Calculated properties

[AM05] CuHgAlSe3 in Cm: volume = 24 Å³/atom
[rVV10] C10H12N2Te4 in P-1: volume = 14 Å³/atom
[r²SCAN] Fe5Si in C2/m, ISPIN = 1: volume = 10 Å³/atom
[GGA-PBEsol] TiFe4Zn in F-43m, +0.8% isotropic strain within the (110) plane (remark: doubtful): volume = 12 Å³/atom
[vdW-DF3-opt2] cubic BaNbO3: volume = 14 Å³/atom; vs experimental value: volume 13.18 Å³/atom (diffraction)
[PET-OMat-S (machine-learned potential)] BaCa2Ag2Ga2 in R-3m: volume = 29 Å³/atom
[PET-OMat-S (machine-learned potential)] MnFe2Ni8 in C2/m, +1.2% uniaxial strain parallel to [100]: volume = 11 Å³/atom
[GGA-PBEsol] SnGe4Se3Te2 in I4mm, -1% biaxial strain in the (110) plane: volume = 24 Å³/atom
[r²SCAN] Co4Ga3Al in R-3m: volume = 11 Å³/atom
[optB88-vdW] NiAgBr6 in C2/m: volume = 26 Å³/atom
[HSE] Ag2Zn2AlGaTe6 in P1: volume = 30 Å³/atom
[r²SCAN] Zr4PtIn2Ga in P4/mmm: volume = 20 Å³/atom
[rev-vdW-DF2] Zr4N4AtI3 in Amm2: volume = 25 Å³/atom
[GGA-PBEsol] In3Ga4N4As3 in R3m: volume = 18 Å³/atom
[GGA-PBEsol] WFe2Ni in P4/mmm, +0.8% isotropic strain within the (001) plane: volume = 12 Å³/atom
[HSE] Al3SbAs2 in P-3m1: volume = 20 Å³/atom
[PET-OMat-S (machine-learned potential)] 15R-SiC in R3m: volume = 10 Å³/atom; vs experimental value: SiC (P3m1): volume 10.34 Å³/atom (diffraction)
[SCAN+rVV10] MgCdZnTe3 in P6_3mc: volume = 32 Å³/atom
[GGA-PBEsol] HfZrW2Si2 in Amm2: volume = 17 Å³/atom
[r²SCAN] rock-salt ScN in Fm-3m, +1% biaxial strain in the (001) plane: volume = 12 Å³/atom; vs experimental value: unstrained ScN (Fm-3m): volume 10.94 Å³/atom (diffraction)
[r²SCAN] TaCo3Al2 in P4/mmm: volume = 12 Å³/atom
[PBEsol+D3(BJ)] Bi2InO4F in C2/m, -1.6% isotropic strain within the (001) plane: volume = 13 Å³/atom
[HSE] NbRh2Co in P4/mmm: volume = 13 Å³/atom
[r²SCAN] TiNiAl6 in C2/m: volume = 15 Å³/atom
[GFN1-xTB (tight binding)] Bi2Te3 in P-3m1, +1% isotropic strain within the (0001) plane: volume = 30 Å³/atom; vs experimental value: unstrained Bi2Te3 (R-3m): volume 33.95 Å³/atom (diffraction)
[r²SCAN] LaSb in P4/mmm: volume = 30 Å³/atom; vs experimental value: LaSb (Fm-3m): volume 34.35 Å³/atom (diffraction)
[r²SCAN] epsilon-Ti2N in P4_2/mnm: volume = 12 Å³/atom; vs experimental value: volume 12.37 Å³/atom (diffraction)
[DFT-LDA] BaRh3Zn2 in P6/mmm, -1.2% isotropic strain within the (0001) plane: volume = 17 Å³/atom
[rev-vdW-DF2] Sc2Si4O11 in P-1: volume = 15 Å³/atom
[SevenNet-l3i5 (machine-learned potential)] CrInTe4 in P2/m, -3% uniaxial strain parallel to [010]: volume = 29 Å³/atom
[PET-OMat-S (machine-learned potential)] Ba3SrGe2O6 in P-3m1, -1% isotropic strain within the (10-10) plane: volume = 19 Å³/atom
[PET-OMat-S (machine-learned potential)] Co2AuSn4 in R-3m, 2.5 GPa: volume = 19 Å³/atom